{"formula": "MgSnAs2", "sg": "Ima2", "xc": "DFT-PBE", "mean atomic volume [Å3/atom]": 34.7}
{"formula": "VHfS2Se2", "sg": "P-3m1", "xc": "DFT (LDA)", "remark": "doubtful: it includes the strain energy of another functional's geometry", "heat of formation [eV/atom]": -1.07}
{"formula": "MnSe2 (manganese diselenide)", "sg": "Pa-3, no. 205", "case": "+3% biaxial strain parallel to (001)", "xc": "HSE03", "remark": "not the ground state", "maximum local spin moment [μB]": 1.167, "measured": "unstrained MnSe2 (cubic, Pa-3): ordered moment 5 μB (for Mn, 4.2 K)"}
{"formula": "MoS4W", "case": "freestanding sheet", "xc": "PBE+SOC", "work function [eV]": 5.66}
{"formula": "N2VZr", "sg": "P4/mmm, no. 123", "case": "at the lattice parameters of ZrNbN2", "xc": "DFT (LDA)", "mean density of states in a window of roughly ±0.2 eV centred on EF [states/eV per atom]": 0.835}
{"formula": "InN4ScY2", "sg": "Cm, no. 8", "case": "+1% biaxial strain parallel to (001)", "xc": "DFT-PBEsol", "strain energy per atom [meV per atom]": 2.691, "average in-plane stress (tensile positive) [GPa]": 3.171}
{"formula": "AlInSb2", "sg": "P3m1, no. 156", "case": "-1.2% biaxial strain parallel to (0001)", "xc": "DFT-PBE", "mean atomic volume [Å3/atom]": 32.6}
{"formula": "AlN2P", "sg": "R3m, no. 160", "xc": "MACE-MPA-0 (machine-learned potential)", "heat of formation [eV/atom]": -0.28}
{"formula": "trigonal elemental selenium", "case": "pressurized to 3 GPa", "xc": "PBE+D3(BJ)", "dilatation ΔV/V [%]": -8.641}
{"formula": "Ge11Sn", "sg": "P3m1", "xc": "GFN1-xTB (tight binding)", "compression modulus [GPa]": 68}
{"formula": "H4ScZr", "sg": "R-3m, no. 166", "case": "at the lattice parameters of ScTiH4", "xc": "DFT-r2SCAN", "mean density of states in a window of roughly ±0.2 eV centred on EF [states/eV per atom]": 0.186}
{"formula": "HfO8SiZr2", "sg": "Pmm2, no. 25", "xc": "DFT-PBEsol", "directionally averaged hole effective mass (harmonic mean) [m0]": 1.330}
{"formula": "C5Ti8", "sg": "R-3m, no. 166", "case": "-1% biaxial strain parallel to (11-20)", "xc": "r²SCAN+D3(BJ)-ATM", "mean density of states in a window of roughly ±0.4 eV centred on EF [states/eV per atom]": 0.462, "strain energy per atom [meV per atom]": 3.092, "average in-plane stress (tensile positive) [GPa]": -4.152}
{"formula": "MgCd2ZnO4", "sg": "Pm", "xc": "SevenNet-0 (machine-learned potential)", "mean atomic volume [Å3/atom]": 14.4}
{"formula": "As2Ga4PSb", "sg": "R3m, no. 160", "case": "+3% biaxial strain parallel to (0001)", "xc": "DFT-PBEsol", "length of lattice vector a [angstrom]": 4.167, "lattice parameter c [angstrom]": 39.15, "mass density [g/cm³]": 4.921, "mean nearest-neighbour (NN) spacing [angstrom]": 2.457, "min. P–1NN distance [angstrom]": 2.350, "longest P–neighbour distance in the first coordination sphere [angstrom]": 2.496}
{"formula": "CrSBr", "case": "sheet, -1.2% uniaxial strain in its plane, at right angles to a shortest lattice vector", "xc": "PBE+U", "magnetic moment [μ_B/atom]": 1.00}
{"formula": "KScSn2O6", "sg": "Pmm2", "case": "+0.75% biaxial strain in the (010) plane", "xc": "DFT-PBE", "me* [m0]": 0.29}
{"formula": "kesterite Ag2Se4SiZn", "case": "-1% axial strain in the [100] direction", "xc": "DFT-PBE", "lattice parameter c [angstrom]": 11.09, "mass density [g/cm³]": 5.226, "mean nearest-neighbour (NN) spacing [angstrom]": 2.428, "min. Ag–1NN distance [angstrom]": 2.648, "longest Ag–neighbour distance in the first coordination sphere [angstrom]": 2.692, "⟨ε⊥⟩ [%]": 0.406}
{"formula": "Al3NiPtRu", "sg": "P4mm, no. 99", "xc": "DFT (LDA)", "mean density of states in a window of roughly ±0.2 eV centred on EF [states/eV per atom]": 0.295}
{"formula": "cubic PbHfO3", "sg": "Pm-3m", "case": "started as Pmmm", "xc": "DFT-PBEsol", "heat of formation [eV/atom]": -2.63}
{"formula": "filled skutterudite LaOs4P12", "xc": "DFT-PBE", "mean density of states in a window of roughly ±0.4 eV centred on EF [states/eV per atom]": 0.244}
{"formula": "BaN8Si4Sr3", "sg": "Cm, no. 8", "xc": "GLLB-SC", "theoretical energy band gap [eV]": 5.29}
{"formula": "Hf2O8TiZr", "sg": "P-42m, no. 111", "case": "+0.75% axial strain in the [100] direction", "xc": "DFT (LDA)", "remark": "doubtful", "directionally averaged hole effective mass (harmonic mean) [m0]": 2.241}
{"formula": "GeBiSbTe4", "sg": "I-4m2", "xc": "DFT-PBE", "heat of formation [eV/atom]": -0.03}
{"formula": "PbSe5Sn4", "sg": "I4/mmm, no. 139", "case": "+2.4% biaxial strain in (001), no Poisson relaxation", "xc": "DFT-PBE", "average in-plane stress (tensile positive) [GPa]": 2.666}
{"formula": "α-germanium(II) sulfide", "sg": "Pnma, no. 62", "case": "pressurized to 2 GPa", "xc": "DFT-PBEsol", "remark": "doubtful", "ΔH relative to the NaCl-type structure [meV per atom]": -17.38}
{"formula": "orthorhombic tridymite (silicon(IV) oxide)", "sg": "C2221, no. 20", "xc": "DFT-PBE", "mean atomic volume [Å3/atom]": 15.7, "measured": "volume 15.08 Å³/atom (diffraction)"}
{"formula": "TiBiFe2O6", "sg": "R3", "xc": "DFT-r2SCAN", "remark": "doubtful: it includes the strain energy of another functional's geometry", "heat of formation [eV/atom]": -1.93}
{"formula": "Ba2O12Ti3Zr2", "sg": "R-3, no. 148", "xc": "DFT-PBEsol", "length of lattice vector a [angstrom]": 5.394, "lattice parameter c [angstrom]": 28.43, "mass density [g/cm³]": 5.513, "mean nearest-neighbour (NN) spacing [angstrom]": 1.999}
{"formula": "RbScHf2O6", "sg": "Amm2", "xc": "MACE-MPA-0+D3(BJ) (machine-learned potential)", "compression modulus [GPa]": 138}
{"formula": "BN5Sc4", "sg": "R-3m, no. 166", "xc": "DFT-PBE", "mass density [g/cm³]": 4.194, "mean nearest-neighbour (NN) spacing [angstrom]": 2.160, "length of lattice vector a [angstrom]": 3.103, "lattice parameter c [angstrom]": 37.14, "mean B-site bond distance (CN = 6) [angstrom]": 2.025}
{"formula": "Ti2SiGeO8", "sg": "Imm2", "case": "-2% biaxial strain in the (001) plane", "xc": "DFT-PBEsol", "mean atomic volume [Å3/atom]": 9.2}